compound & symmetry & case & method & remark & magnetic moment per atom [μB per atom] & measured \\
\hline
SrCaRu2O6 & I-42m & +3% uniaxial strain along [100] & LDA & - & 0.25 & - \\
rhombohedral Fe$_3$Au$_3$O$_8$ & R32 & -2% biaxial strain in the (0001) plane & PBEsol & - & 0.59 & - \\
Y6FeCo3Ni14 & R3m & - & PBE & - & 0.34 & - \\
orthorhombic Ag$_2$Mn$_2$Ge$_2$O$_7$ & Ama2 & - & PBE+U & - & 0.00 & - \\
CuAu-type NiPt & - & - & PBEsol & - & 0.56 & NiPt (disordered, Fm-3m): saturation moment per atom = 0.25 μB (disordered, vibrating sample magnetometer) \\
tetragonal Fe$_2$PtNi$_2$ & I4mm & - & PBEsol & doubtful & 1.37 & - \\
orthorhombic MgTiCl$_3$ & Cmcm & on the lattice of MgZrCl3 & PBEsol & - & 0.49 & - \\
L10 iron palladium & - & - & WC & - & 1.62 & FePd (alloy, Fm-3m): saturation moment per atom = 1.685 μB (magnetic induction) \\
tetragonal chromium nitride & I4/mmm & -1.2% biaxial strain in the (001) plane & r2SCAN & - & 0.00 & - \\
L21 TmAg2In & - & - & r2SCAN & - & 0.39 & - \\
tetragonal VZn$_2$Ge & P4/mmm & - & PBE & - & 0.23 & - \\
TiTaO4 & Cmmm & - & PBE & - & 0.09 & - \\
Co3Ru & P-6m2 & - & PBEsol & - & 1.00 & - \\
tetragonal EuBi$_3$ & P4/mmm & +0.75% biaxial strain in the (001) plane & WC & - & 0.00 & - \\
CoPt2Ni9 & P4/mmm & - & WC & - & 0.70 & - \\
cubic BiRuO$_3$ & Pm$\bar{3}$m & - & r2SCAN & - & 0.23 & - \\
trigonal CrVBi$_2$ & P$\bar{3}$m1 & - & SCAN & - & 1.25 & - \\
monoclinic MnFe$_3$B$_4$ & Pm & +2% biaxial strain in the (001) plane, other dimensions held & PBE & - & 0.69 & - \\
tetragonal CoNiCu$_2$ & P4mm & - & PBEsol & - & 0.50 & - \\
orthorhombic chromium tantalate & Pmn2$_1$ & spins ferromagnetic & r2SCAN & - & 0.50 & - \\
hexagonal iron arsenide & P6$_3$/mmc & - & PBEsol & not the ground state & 0.42 & - \\
orthorhombic ordered Zn$_{0.5}$Cd$_{0.5}$CuF$_4$ & Cccm & - & PBE & - & 0.17 & - \\
Mn4Se3Te & Pmm2 & - & optB88-vdW+U & - & 0.00 & - \\
hexagonal InVTe$_4$ & P$\bar{6}$m2 & spins ferromagnetic & r2SCAN+rVV10 & - & 0.29 & - \\
tetragonal gadolinium oxybromide & P4/nmm & - & PBEsol & - & 2.33 & - \\
tetragonal Mn$_3$Sn & I4/mmm & +1.2% biaxial strain in the (001) plane & PBE & - & 0.24 & - \\
rhombohedral cobalt aluminide & R$\bar{3}$m & +1% biaxial strain in the (0001) plane & LDA & - & 0.61 & - \\
cubic iron & Im$\bar{3}$m & - & LDA & - & 1.96 & saturation moment per atom = 2.22 μB (bulk) \\
hexagonal gadolinium oxide & - & +0.8% uniaxial strain along [0001] & PBE & - & 2.80 & - \\
vanadium diselenide & - & 2D form, +2% biaxial strain in its plane & rSCAN & - & 0.33 & - \\
hexagonal FeNbAs$_2$Cl$_2$ & P$\bar{6}$m2 & +2% biaxial strain in the (0001) plane & r2SCAN+rVV10 & - & 0.34 & - \\
orthorhombic BaMoO$_3$ & Cmcm & - & PBEsol & - & 0.25 & - \\